At the r2SCAN+rVV10 level, the (10-10) surface of hcp Y (P63/mmc) (15.6 Å film) shows a calculated electronic band gap of 0.00 eV. As measured, bulk Y (α, P63/mmc) has a band gap of 0 eV (a metal, no gap).
At the LDA level, PbGeO4 (No. 31) shows a calculated electronic band gap of 0.24 eV.
At the LDA level, InGaN2 (P-4m2) shows a calculated electronic band gap of 0.46 eV. When In0.5Ga0.5N (alloy, wurtzite, P63mc) is measured, the band gap is 1.75 eV (film, 295 K, optical absorption).
At the rev-vdW-DF2 level, a nanosheet of BAs (No. 194) (1L) shows a calculated electronic band gap of 0.80 eV. Experimentally, bulk BAs (cubic, F-43m) has a band gap of 1.81 eV.